- Sr₃Hf₂(CN₂)₇ (space group C222₁, no. 20): r2SCAN meta-GGA magnetic moment 0.00 μB/atom
- ZrTi₃H₄ (space group Pmmm, no. 47): DFT (PBEsol) density 4.76 g/cm³, states at Fermi level 0.58 per eV per atom
- DyCd₂In (space group P4/mmm, no. 123): PBEsol, quasi-harmonic to first order mean linear thermal expansion at 300 K by PBEsol 17.9 10⁻⁶/K, mean Grüneisen parameter at 300 K by PBEsol 1.95, thermal pressure coefficient at 300 K by PBEsol 3.53 MPa/K
- ScAlSe3 (space group Cmc21): r2SCAN meta-GGA electronic permittivity 6.41
- Ba₂P₇I (space group P2₁/m, no. 11): r2SCAN+rVV10 volume 26.5 Å³/atom
- CsSn2Br5 (space group I4/mcm): r2SCAN+rVV10 computed band gap 2.61 eV [measured: optical gap 3.3 eV (powder, diffuse reflectance)]
- K5InB6O12 (space group C2): r2SCAN meta-GGA formation energy -2.36 eV/atom
- Sr₂ZrTiO₆ (space group P4/mmm, no. 123): r2SCAN meta-GGA volume 13.2 Å³/atom
- Zn(HCO₂)(OH) (space group Cc, no. 9), gap: HSE06, wavelength: 589, thickness: 500: r2SCAN with independent particles and HSE06's gap, at long wavelengths long-wave refractive index by independent particles 1.61, long-wave birefringence by independent particles 0.159
- LaThPd2P2 (space group P-3m1): r2SCAN meta-GGA magnetic moment 0.00 μB/atom
- Na₆(CN₂)₂ClF (space group P-3m1, no. 164): HSE06 hybrid DFT computed least direct gap 3.84 eV, density 2.13 g/cm³, energy above competing phases 103 meV/atom
- SrCaAl₂Ge₂ (space group P-6m2, no. 187): anisotropic Eliashberg theory in PBEsol superconducting temperature by anisotropic Eliashberg theory 0.9 K